Crystal & Symmetry & System & Method & Result & experiment \\
\hline
NiWP & P31m & - & WC & density of states within about 0.4 eV of the Fermi energy 0.589 states/eV per atom & - \\
cubic Laves phase terbium dialuminide & - & - & r²SCAN & density of states within about 0.4 eV of the Fermi energy 1.594 states/eV per atom; spin polarization near the Fermi level -74.21 %; maximum spin magnetic moment on a single atom 6.007 Bohr magnetons & - \\
Ta$_{2}$Se & - & two-dimensional (2D) nanosheet & optB88-vdW & density of states within about 0.4 eV of the Fermi energy 0.603 states/eV per atom & - \\
Hf3Ta3NbC7 & P1 & B substituting for C (site 4 of 7), 1 in 14 & HSE06 & density of states within about 0.4 eV of the Fermi energy 0.210 states/eV per atom & - \\
CrTa$_{2}$B$_{2}$ & P4/mbm & C on the B site, on 1 of 12 sublattice sites & r2SCAN+rVV10 & density of states within about 0.4 eV of the Fermi energy 0.263 states/eV per atom & - \\
ordered Sn$_{0.4}$Si$_{0.6}$ & Cm & - & PBEsol & density of states within about 0.4 eV of the Fermi energy 0.107 states/eV per atom & - \\
ordered TaAs$_{0.4}$P$_{0.6}$ & P$\bar{6}$m2 & Ge on the As site, on 1 of 6 sublattice sites & r2SCAN+SOC & density of states within about 0.4 eV of the Fermi energy 0.265 states/eV per atom & - \\
AgAu$_{6}$V & P4/mmm & neutral Au-site vacancy (next to 8 Au and 4 V), 32-atom host supercell & r2SCAN+rVV10 & density of states within about 0.4 eV of the Fermi energy 0.575 states/eV per atom; net μ$_{spin}$ per cell 0.000 Bohr magnetons; maximum spin magnetic moment on a single atom 2.688 Bohr magnetons & - \\
AlCuNiNb & F$\bar{4}$3m & - & r²SCAN & density of states within about 0.4 eV of the Fermi energy 0.509 states/eV per atom & - \\
Mo$_{3}$NbS$_{8}$ & - & two-dimensional (2D) nanosheet & PBEsol & density of states within about 0.4 eV of the Fermi energy 0.336 states/eV per atom & - \\
Al$_{3}$Cu$_{2}$ & P$\bar{3}$m1 & - & LDA (VWN) & density of states within about 0.4 eV of the Fermi energy 0.267 states/eV per atom & - \\
GaFe$_{5}$P & P4/mmm & Co on the Fe site (12-fold site), on 1 of 20 sublattice sites & r²SCAN & density of states within about 0.4 eV of the Fermi energy 0.588 states/eV per atom; spin polarization near the Fermi level -18.66 %; net μ$_{spin}$ per cell 47.16 Bohr magnetons; maximum spin magnetic moment on a single atom 2.691 Bohr magnetons & - \\
Sc2TeS & P63/mmc & neutral S vacancy, 32-atom cell & PBEsol & density of states within about 0.4 eV of the Fermi energy 0.488 states/eV per atom & - \\
Ga$_{2}$Hf$_{5}$Sb & Fmmm & As on the Sb site, on 1 of 4 sublattice sites & PBEsol & density of states within about 0.4 eV of the Fermi energy 0.956 states/eV per atom & - \\
VWTa$_{2}$S$_{8}$ & Pmm2 & neutral Ta-site vacancy (site 2 of 2), 24-atom host supercell & HSE06+D3(BJ) & density of states within about 0.4 eV of the Fermi energy 0.225 states/eV per atom; spin polarization near the Fermi level -2.39 %; net μ$_{spin}$ per cell 0.997 Bohr magnetons; maximum spin magnetic moment on a single atom 0.225 Bohr magnetons & - \\
AuBaSbSe$_{3}$ & P2$_{1}$/m & - & rev-vdW-DF2 & density of states within about 0.4 eV of the Fermi energy 0.109 states/eV per atom & - \\
MnP-type nickel monogermanide & - & (010)-oriented surface, slab thickness = 6.9 Å & vdW-DF-cx & density of states within about 0.4 eV of the Fermi energy 0.524 states/eV per atom & - \\
CuAl2-type In$_{2}$Ag & - & Hf on the In site, on 1 of 16 sublattice sites & LDA & density of states within about 0.4 eV of the Fermi energy 0.434 states/eV per atom & - \\
Ni$_{3}$PdCo$_{3}$ & I4mm & - & PBEsol & density of states within about 0.4 eV of the Fermi energy 1.232 states/eV per atom; spin polarization near the Fermi level -63.86 %; maximum spin magnetic moment on a single atom 1.811 Bohr magnetons & - \\
GdCu2O4 & I41/a & Br substituting for O, 1 in 16 & PBEsol & density of states within about 0.4 eV of the Fermi energy 0.413 states/eV per atom; spin polarization near the Fermi level 8.28 %; net μ$_{spin}$ per cell 31.9 Bohr magnetons; maximum spin magnetic moment on a single atom 6.878 Bohr magnetons & - \\
Heusler AlCo$_{2}$Ti & - & - & v2-sregTM & density of states within about 0.4 eV of the Fermi energy 0.387 states/eV per atom; spin polarization near the Fermi level 91.50 %; maximum spin magnetic moment on a single atom 0.684 Bohr magnetons & ordered moment 0.35 μB (for Co) \\
Al$_{26}$ScTi$_{9}$ & I4/mmm & - & BEEF-vdW & density of states within about 0.4 eV of the Fermi energy 0.517 states/eV per atom & - \\
Hf3Rh2NiInAl2 & Cm & neutral Al vacancy, 27-atom cell & r²SCAN & density of states within about 0.4 eV of the Fermi energy 0.493 states/eV per atom & - \\
Ge$_{8}$SiC & Imm2 & As on the Si site, on 1 of 5 sublattice sites & HISS & density of states within about 0.4 eV of the Fermi energy 0.099 states/eV per atom & - \\